Calculated properties

the Mg-Gd-Pd compound Mg2GdPd in #139 was studied in DFT-r2SCAN, where its longitudinal acoustic velocity (polycrystalline average) equals 3.482 km s⁻¹, its transverse acoustic velocity vT in polycrystalline form equals 1.322 km s⁻¹ and its Debye temperature from elastic constants equals 162.8 K. Within PET-OMat-S (machine-learned potential), the Ta-Ru compound TaRu3 in #221 is found to have a longitudinal acoustic velocity (polycrystalline average) of 5.488 km s⁻¹, a transverse acoustic velocity vT in polycrystalline form of 2.895 km s⁻¹ and a Debye temperature from elastic constants of 392.6 K. Within DFT-PBEsol, titanium tungsten oxide (Ti2W3O12) in #60 is found to have a longitudinal acoustic velocity (polycrystalline average) of 4.695 km s⁻¹, a transverse acoustic velocity vT in polycrystalline form of 2.529 km s⁻¹ and a Debye temperature from elastic constants of 325.3 K. barium strontium mercury germanide (BaSrHgGe) in #216 (in the BaSrHgSn lattice) was studied in PET-OMAD-S (machine-learned potential), where its longitudinal acoustic velocity (polycrystalline average) equals 2.639 km s⁻¹, its transverse acoustic velocity vT in polycrystalline form equals 1.576 km s⁻¹ and its Debye temperature from elastic constants equals 161.2 K. Within DFT-r2SCAN, YCo2As2 in I4/mmm is found to have a longitudinal acoustic velocity (polycrystalline average) of 5.476 km s⁻¹, a transverse acoustic velocity vT in polycrystalline form of 3.089 km s⁻¹ and a Debye temperature from elastic constants of 408.6 K. Within DFT-PBEsol, zinc-blende ZnPo is found to have a longitudinal acoustic velocity (polycrystalline average) of 3.031 km s⁻¹, a transverse acoustic velocity vT in polycrystalline form of 1.592 km s⁻¹ and a Debye temperature from elastic constants of 168.8 K. the Li-V-Ir-Al compound LiVIrAl in #216 was studied in DFT-PBEsol, where its longitudinal acoustic velocity (polycrystalline average) equals 5.902 km s⁻¹, its transverse acoustic velocity vT in polycrystalline form equals 3.340 km s⁻¹ and its Debye temperature from elastic constants equals 470.4 K. Within PET-OMat-S (machine-learned potential), the Mo-Mn-Fe-Zn compound MoMnFeZn in #216 (in the MoMnFeAl lattice) is found to have a longitudinal acoustic velocity (polycrystalline average) of 5.912 km s⁻¹, a transverse acoustic velocity vT in polycrystalline form of 3.009 km s⁻¹ and a Debye temperature from elastic constants of 432.5 K. fcc platinum was studied in MEAM (force field), where its longitudinal acoustic velocity (polycrystalline average) equals 4.185 km s⁻¹, its transverse acoustic velocity vT in polycrystalline form equals 1.753 km s⁻¹ and its Debye temperature from elastic constants equals 239.2 K. When it is measured, the longitudinal speed of sound is 4.08 km/s (polycrystal), the transverse speed of sound is 1.73 km/s (293 K) and the Debye temperature is 240 K (calorimetric, low-temperature limit). Within DFT-PBEsol, the Ir-Zn compound Ir7Zn in #225 is found to have a longitudinal acoustic velocity (polycrystalline average) of 5.312 km s⁻¹, a transverse acoustic velocity vT in polycrystalline form of 2.933 km s⁻¹ and a Debye temperature from elastic constants of 403.8 K. the Mn-Pt-Ni compound MnPtNi2 in #123 was studied in DFT-r2SCAN, where its longitudinal acoustic velocity (polycrystalline average) equals 5.170 km s⁻¹, its transverse acoustic velocity vT in polycrystalline form equals 2.835 km s⁻¹ and its Debye temperature from elastic constants equals 405.0 K. Within DFT-PBEsol, the Ta-Mn-Co-Al compound TaMnCoAl in #216 is found to have a longitudinal acoustic velocity (polycrystalline average) of 6.192 km s⁻¹, a transverse acoustic velocity vT in polycrystalline form of 3.531 km s⁻¹ and a Debye temperature from elastic constants of 500.9 K. Within SevenNet-l3i5 (machine-learned potential), BZO in #221 (in the BaNpO3 lattice) is found to have a longitudinal acoustic velocity (polycrystalline average) of 5.818 km s⁻¹, a transverse acoustic velocity vT in polycrystalline form of 3.505 km s⁻¹ and a Debye temperature from elastic constants of 445.6 K. Measurements on unstrained BaZrO3 (Pm-3m) find a Debye temperature of 544 K (from elastic constants, ultrasonic pulse echo). Within EAM (force field), the Mg-Zr-Pd compound MgZrPd2 in #225 is found to have a longitudinal acoustic velocity (polycrystalline average) of 4.894 km s⁻¹, a transverse acoustic velocity vT in polycrystalline form of 2.128 km s⁻¹ and a Debye temperature from elastic constants of 271.8 K. Within DFT-PBEsol, the Pt-Co-Ni compound PtCo4Ni3 in #25 is found to have a longitudinal acoustic velocity (polycrystalline average) of 5.871 km s⁻¹, a transverse acoustic velocity vT in polycrystalline form of 3.173 km s⁻¹ and a Debye temperature from elastic constants of 472.7 K. Ga2AlB2As5 in #1 was studied in MACE-MPA-0 (machine-learned potential), where its longitudinal acoustic velocity (polycrystalline average) equals 4.999 km s⁻¹, its transverse acoustic velocity vT in polycrystalline form equals 2.744 km s⁻¹ and its Debye temperature from elastic constants equals 338.8 K. Within DFT-r2SCAN, the Eu-Pd-Ag compound Eu2Pd2Ag in #15 is found to have a longitudinal acoustic velocity (polycrystalline average) of 3.216 km s⁻¹, a transverse acoustic velocity vT in polycrystalline form of 1.567 km s⁻¹ and a Debye temperature from elastic constants of 184.5 K. Within DFT-PBEsol, the Mn-Ru-Sn compound MnRu5Sn6 in #12 is found to have a longitudinal acoustic velocity (polycrystalline average) of 5.056 km s⁻¹, a transverse acoustic velocity vT in polycrystalline form of 2.675 km s⁻¹ and a Debye temperature from elastic constants of 332.5 K. ordered Sn0.25Ge0.125Si0.625 in #46 was studied in PET-MAD-S 1.6 (machine-learned potential), where its longitudinal acoustic velocity (polycrystalline average) equals 5.561 km s⁻¹, its transverse acoustic velocity vT in polycrystalline form equals 3.141 km s⁻¹ and its Debye temperature from elastic constants equals 361.0 K. Within DFT-r2SCAN, pyrite palladium diselenide is found to have a longitudinal acoustic velocity (polycrystalline average) of 3.949 km s⁻¹, a transverse acoustic velocity vT in polycrystalline form of 1.478 km s⁻¹ and a Debye temperature from elastic constants of 183.3 K. Within DFT-PBEsol, ordered IrAl0.5Ga0.5 in #225 is found to have a longitudinal acoustic velocity (polycrystalline average) of 4.827 km s⁻¹, a transverse acoustic velocity vT in polycrystalline form of 2.154 km s⁻¹ and a Debye temperature from elastic constants of 302.9 K. the Y-Cr-Pt compound YCrPt6 in #123 was studied in DFT (LDA), where its longitudinal acoustic velocity (polycrystalline average) equals 4.486 km s⁻¹, its transverse acoustic velocity vT in polycrystalline form equals 2.230 km s⁻¹ and its Debye temperature from elastic constants equals 300.3 K. the Ca-Pt-Ag compound CaPt4Ag in #216 was studied in DFT-PBEsol, where its longitudinal acoustic velocity (polycrystalline average) equals 4.320 km s⁻¹, its transverse acoustic velocity vT in polycrystalline form equals 2.278 km s⁻¹ and its Debye temperature from elastic constants equals 292.2 K. Within SevenNet-l3i5 (machine-learned potential), ordered Sr0.25Ca0.75O in #221 is found to have a longitudinal acoustic velocity (polycrystalline average) of 7.010 km s⁻¹, a transverse acoustic velocity vT in polycrystalline form of 4.142 km s⁻¹ and a Debye temperature from elastic constants of 552.3 K. Within DFT-PBEsol, the Eu-Zn compound EuZn in #62 (in the EuAg lattice) is found to have a longitudinal acoustic velocity (polycrystalline average) of 2.497 km s⁻¹, a transverse acoustic velocity vT in polycrystalline form of 1.260 km s⁻¹ and a Debye temperature from elastic constants of 140.1 K. Within DFT-r2SCAN, Ba3GeO in #221 is found to have a longitudinal acoustic velocity (polycrystalline average) of 3.828 km s⁻¹, a transverse acoustic velocity vT in polycrystalline form of 2.250 km s⁻¹ and a Debye temperature from elastic constants of 236.5 K. the Mg-Ni-Li compound Mg2NiLi in #225 was studied in MACE-MPA-0 (machine-learned potential), where its longitudinal acoustic velocity (polycrystalline average) equals 5.433 km s⁻¹, its transverse acoustic velocity vT in polycrystalline form equals 3.080 km s⁻¹ and its Debye temperature from elastic constants equals 403.7 K. Within DFT-r2SCAN, Y2CoPt in P4/mmm is found to have a longitudinal acoustic velocity (polycrystalline average) of 4.298 km s⁻¹, a transverse acoustic velocity vT in polycrystalline form of 2.379 km s⁻¹ and a Debye temperature from elastic constants of 288.8 K. ruthenium cobalt silicide (Ru2CoSi) in #216 was studied in DFT-HSE06 (remark: doubtful: the cell is unstable against strain in DFT), where its longitudinal acoustic velocity (polycrystalline average) equals 6.064 km s⁻¹, its transverse acoustic velocity vT in polycrystalline form equals 2.991 km s⁻¹ and its Debye temperature from elastic constants equals 425.0 K. the Zr-Fe-Co-In compound ZrFeCoIn in #216 was studied in PET-OMat-S (machine-learned potential), where its longitudinal acoustic velocity (polycrystalline average) equals 5.416 km s⁻¹, its transverse acoustic velocity vT in polycrystalline form equals 3.111 km s⁻¹ and its Debye temperature from elastic constants equals 413.9 K. Within MACE-MPA-0 (machine-learned potential), C15 ZrCr2 in #227 is found to have a longitudinal acoustic velocity (polycrystalline average) of 5.845 km s⁻¹, a transverse acoustic velocity vT in polycrystalline form of 2.331 km s⁻¹ and a Debye temperature from elastic constants of 316.2 K. Within SevenNet-0 (machine-learned potential), the Co-Mn-Fe-Ga compound Co8Mn3FeGa4 in #221 is found to have a longitudinal acoustic velocity (polycrystalline average) of 5.399 km s⁻¹, a transverse acoustic velocity vT in polycrystalline form of 2.485 km s⁻¹ and a Debye temperature from elastic constants of 366.2 K.